At the DFT (PBE) level, W7Nb in Im-3m shows a density of 17.58 g/cm³, a mean nearest-neighbour distance of 2.766 angstrom, a unit cell dimension a of 6.388 angstrom and an average nearest-neighbor distance at the 8-coordinate W site of 2.766 angstrom.
At the HSE03 level, AlIn2P3 in I-4m2 shows a calculated band-gap energy of 1.80 eV.
At the DFT (PBEsol) level, BaSrHf2O6 in P4/mmm (+2.4% uniaxial strain along [110]) (remark: doubtful) shows a hole effective mass mh* harmonically averaged over directions of 1.216 m_e and a strain energy per atom of 6.025 meV/atom.
According to DFT (PBE), NiRbP3O9 in R3 has a formation energy from the elements of -2.00 eV/atom.
At the DFT (PBE) level, Ge2SiN4 in Imma (-1% biaxial strain in the (001) plane) shows a V/N of 9.5 Å^3/atom.
At the PET-OMat-S+D3(BJ) (machine-learned potential) level, SbI3 in P-31m shows a formation energy from the elements of -0.67 eV/atom. In the lab, SbI3 (hexagonal, R-3) shows a formation enthalpy of -0.2601 eV/atom (298 K).
At the HSE03 level, Zn4SeTe3 in P-4m2 shows a calculated band-gap energy of 1.92 eV.
According to r2SCAN meta-GGA, ScBiAl2O6 in R3 has a hole effective mass mh* harmonically averaged over directions of 1.641 m_e.
According to PET-OMAD-S (machine-learned potential), Al8Cu3Pt in C222 (-2% biaxial strain in the (100) plane) has a strain energy per atom of 6.550 meV/atom and an average in-plane stress (σxx + σyy)/2 (tensile > 0) of -3.502 GPa.
According to GFN1-xTB (tight binding), WZ InP has a V/N of 26.7 Å^3/atom. In experiments on InP (F-43m), the volume is 25.03 Å³/atom (diffraction).
According to DFT (PBE), AlGaAs2 in P3m1 has a single-crystal elastic constant C33 of 140.1 GPa, a single-crystal elastic constant C44 of 31.92 GPa, a Poisson's ratio from the Hill-averaged bulk and shear moduli of 0.246, a Vickers hardness (empirical model) of 5.919 GPa, a longitudinal sound velocity vl (polycrystalline) of 5.184 km s⁻¹ and a shear sound speed (polycrystalline) of 3.010 km s⁻¹.
According to PET-OMAD-S (machine-learned potential), AlMoN2 in P4/mmm has a single-crystal elastic constant C44 of 48.69 GPa, a Poisson's ratio from the Hill-averaged bulk and shear moduli of 0.356, a longitudinal sound velocity vl (polycrystalline) of 8.146 km s⁻¹, a shear sound speed (polycrystalline) of 3.855 km s⁻¹ and a Debye temperature ΘD from the average sound velocity of 613.7 K.
At the PBEsol0 level, příbramite (CuSbSe2) (+2.4% biaxial strain in the (010) plane, other dimensions held) shows a calculated band-gap energy of 1.78 eV. In the lab, CuSbSe2 (orthorhombic, Pnma) shows an optical gap of 1.05 eV (single crystal, solvothermally grown).
At the DFT (PBEsol) level, MgSiP2 in P3m1 shows a V/N of 21.1 Å^3/atom. In experiments on MgSiP2 (I-42d), the volume is 20.65 Å³/atom (diffraction).
According to WC, NiW2 in Fm-3m has an average DOS within approximately ±0.2 eV of the Fermi level of 1.274 states/eV per atom and a mean Fermi speed of 3.526 10⁵ m/s.
According to rev-vdW-DF2, MoHfAg2F12 in Cmmm (+1% uniaxial strain along [010]) has a strain energy per atom of 0.016 meV/atom and a stress along the uniaxial loading direction (positive for tension) of 0.161 GPa.
According to DFT (PBE), GaAl3O6 in Cm (+3% biaxial strain in the (010) plane) has a frequency of the lowest Γ-point optical mode (negative values denote imaginary frequencies) of 147.0 cm^-1.
At the PET-OMAD-S (machine-learned potential) level, SnZrBa2O6 in P4/mmm (+3% biaxial strain in the (100) plane, other dimensions held) shows a strain energy per atom of 26.89 meV/atom and an average in-plane stress (σxx + σyy)/2 (tensile > 0) of 9.206 GPa.
According to DFT (PBE), PtHg in P4/mmm (remark: doubtful) has a formation energy from the elements of 0.07 eV/atom.
According to DFT (PBE), TiMo in Cmmm (-0.5% uniaxial strain along [010]) has a calculated band-gap energy of 0.00 eV.
According to PBE+D3(BJ), Zn2PBr in R3m (+1% biaxial strain in the (0001) plane) has an out-of-plane strain normal to (0001) of -0.530 %.
According to r2SCAN meta-GGA, Fe3Co3Ni2 in Pmmm (at 6 GPa) has a magnetic moment per atom of 1.82 μ_B/atom.
At the DFT (PBEsol) level, CrTa4C5 in R-3m (-1.5% biaxial strain in the (10-10) plane) (remark: doubtful) shows an average DOS within approximately ±0.2 eV of the Fermi level of 0.367 states/eV per atom, a maximum site-projected spin moment of 1.643 μ_B and a strain energy per atom of 9.907 meV/atom.
At the DFT (PBE) level, NaCl-type HfC shows a density of 12.61 g/cm³, a mean nearest-neighbour distance of 2.324 angstrom, a unit cell dimension a of 4.647 angstrom and an average nearest-neighbor distance at the 6-coordinate Hf site of 2.324 angstrom. Measurements on HfC (Fm-3m) find a density of 12.3 g/cm³ (cubic, 293 K) and a = 4.64 Å (powder, X-ray diffraction).